First-principles data

With r²SCAN, we obtain for rhombohedral RuRh in R-3m (-2.25% biaxial (11-20) strain at constant perpendicular cell length) an average electron speed at the Fermi level of 6.610 10⁵ m/s, an E_strain of 36.30 meV atom⁻¹ and a mean in-plane normal stress in the tension-positive convention of -19.56 GPa.

Calculations on rutile GeO2 in P42/mnm with revPBE+D3 yield a volume per atom of 9.9 Å3/atom. Experimentally, it has a volume of 9.26 Å³/atom (diffraction).

With GGA-PBE, we obtain for monoclinic Ti₂SiN₄ in Cc (remark: doubtful: it relaxed to a cell whose proportions differ from the given one's by over 8%) a CBM effective mass of 2.12 mₑ.

Calculations on monoclinic Pt₃PdGeSi₃ in Pm with GGA-PBE yield an electronic density of states near the Fermi level (within about 0.2 eV) of 0.243 states/eV per atom.